Simulation summary

Crystal	Space group	Case	Functional	Remark	Result	experiment
orthorhombic GaIn3N3Sb	Amm2	-	r²SCAN+SOC	-	formation energy 0.09 eV atom⁻¹	-
monoclinic Al3GaGe4Se4	C2/m	-	DD-r²SCANH	-	computed band gap Eg 1.44 eV	-
monoclinic Br2Cl4Cs2Hf	C2/m	-	DFT-HSE06	-	average volume per atom 34.8 Å3/atom	-
MgCdZnSe2S	P1	P1 order with 56% unlike pairs	PBE0-1/3	-	computed band gap Eg 3.70 eV	-
tetragonal carbon dioxide	P42/mnm	at 4 GPa	r²SCAN+D3(BJ)	doubtful: two programs disagree under rev-vdW-DF2	electron band mass 0.79 m_e	-
cubic intermetallic NbCo4Pt	F-43m	under biaxial strain of +3% in the (001) plane, other dimensions fixed	PET-OMat-S (machine-learned potential)	-	strain energy 29.54 meV atom⁻¹; average in-plane normal stress (+ tensile, − compressive) 11.90 GPa	-
rhombohedral cadmium mercury zinc sulfide Cd3HgZn4S8	R3m	-	PET-OMat-S (machine-learned potential)	-	wavenumber of the lowest-lying optical phonon at the Brillouin zone centre (negative if imaginary) 21.24 cm-1	-
orthorhombic carbon diselenide	Cmce	at 0.5 GPa	DFT (LDA)	-	average volume per atom 23.6 Å3/atom	-
hexagonal nickel molybdenum oxide Ni2Mo3O8	P63mc	(0001)-plane biaxial strain: -2%	PBEsol+DMFT	doubtful: a label or description may not fit the structure that was computed	computed band gap Eg 0.71 eV	unstrained Ni2Mo3O8 (polar hexagonal A2Mo3O8 (kamiokite type), P63mc): band gap = 1.7 eV (single crystal, optical transmittance)
trigonal Ga2O8P2Sn	P-3	-	BEEF-vdW	-	formation energy -1.80 eV atom⁻¹	-
monoclinic tantalum palladium sulfide Ta2PdS6	C2/m	(100)-plane biaxial strain: +1%	N12	-	density of states within about 0.2 eV of the Fermi energy 0.100 states/eV per atom	-
tetragonal strontium zinc oxide Sr4ZnO5	I4	-	MACE-MPA-0 (machine-learned potential)	without LO-TO splitting	maximum zone-center phonon frequency (no LO-TO splitting) 385 cm-1	-